Calculated properties

DFT (PBEsol) gives Al3CuNi2 (Cmmm) (P = 20 GPa) a volume of 10.9 Å³/atom.
DFT (PBEsol) predicts that B4Sb3As (P-43m) has a volume of 16.8 Å³/atom.
DFT (PBEsol) gives Co2Ge2LaSi4Y (Amm2) a volume of 16.4 Å³/atom.
DFT (r2SCAN) predicts that AuCuGe2Y2 (P3m1) has a volume of 19.9 Å³/atom.
DFT (r2SCAN) predicts that Cu4Ni2Sb3Sn3 (R32) has a volume of 18.2 Å³/atom.
AM05 predicts that RbNaMgO2 (C2/c) has a volume of 16.4 Å³/atom.
hybrid DFT (HSE06) predicts that Nb2W3 (R-3m) has a volume of 16.4 Å³/atom.
MACE-MPA-0 (machine-learned potential) gives N5Ti4 (I4/m) a volume of 10.4 Å³/atom.
DFT (r2SCAN) gives MgZr2 (C2/m) a volume of 23.5 Å³/atom.
r²SCAN+D3(BJ)-ATM gives BrH4ILiNaO2 (Pm) a volume of 15.4 Å³/atom.
SevenNet-l3i5 (machine-learned potential) gives AuSbSn (P3m1) a volume of 25.9 Å³/atom.
DFT-LDA predicts that boron triiodide (P63/m) has a volume of 34.3 Å³/atom. In the lab, BI3 (P63/m) shows a volume of 38.96 Å³/atom (diffraction).
hybrid DFT (HSE06) predicts that As2B4NP (Pm) has a volume of 11.0 Å³/atom.
WC predicts that F6GaSb (R-3) has a volume of 13.9 Å³/atom.
hybrid DFT (HSE06) predicts that FeIr5 (Cmmm) has a volume of 13.9 Å³/atom.
HSEsol gives BaCO3 (R3m) (-0.5% biaxial strain in the (0001) plane) a volume of 14.6 Å³/atom. In experiments on unstrained BaCO3 (Pnma), the volume is 15.23 Å³/atom (diffraction).
DFT (r2SCAN) predicts that AlB4N5 (I-4) (at 2 GPa) has a volume of 6.7 Å³/atom.
GFN1-xTB (tight binding) predicts that ordered W0.25Mo0.75Se2 (P-6m2) (uniaxially strained by -1.5% along [11-20]) (remark: doubtful: it relaxed to a cell whose proportions differ from the given one's by over 8%) has a volume of 19.5 Å³/atom.
PBEsol+D3(BJ) gives Al4N2PSb (P-4m2) a volume of 15.7 Å³/atom.
SevenNet-0 (machine-learned potential) gives NaAu (Fm-3m) a volume of 30.8 Å³/atom.
hybrid DFT (HSE06) predicts that HfMoS8Sn2 (C2/m) (+0.75% (010) biaxial strain) has a volume of 23.4 Å³/atom.
hybrid DFT (HSE06) gives La4LiS8Y (I-4) a volume of 22.7 Å³/atom.
HSE12s predicts that CCo3In (Pm-3m) has a volume of 10.5 Å³/atom.
MACE-MPA-0 (machine-learned potential) gives ordered Mg0.5Cd0.5S (P3m1) a volume of 24.7 Å³/atom.
DFT (PBEsol) predicts that ordered Mg0.5Zn0.5O (P3m1) (+2% (0001) biaxial strain) has a volume of 12.0 Å³/atom.
HSEsol gives rhombohedral perovskite CuLaO3 a volume of 11.1 Å³/atom. In the lab, CuLaO3 (R-3c) shows a volume of 11.54 Å³/atom (diffraction).
optB88-vdW gives GeSTl2 (I-42d) a volume of 32.6 Å³/atom.
optPBE-vdW gives lead diselenide (I4/mcm) a volume of 28.2 Å³/atom.
WC gives Cd3HgTe6Zn2 (P3m1) a volume of 31.9 Å³/atom.
DFT (PBEsol) predicts that AgGaGeSe4 (I-4) (uniaxially strained by -1.2% along [100]) has a volume of 24.3 Å³/atom.
rVV10 predicts that SnPt3S4Se2Te2 (P1) has a volume of 22.8 Å³/atom.
PET-MAD-S 1.6 (machine-learned potential) gives ordered Zn0.5Cd0.5At2 (P2221) (remark: doubtful: it relaxed to a cell whose proportions differ from the given one's by over 8%) a volume of 41.9 Å³/atom.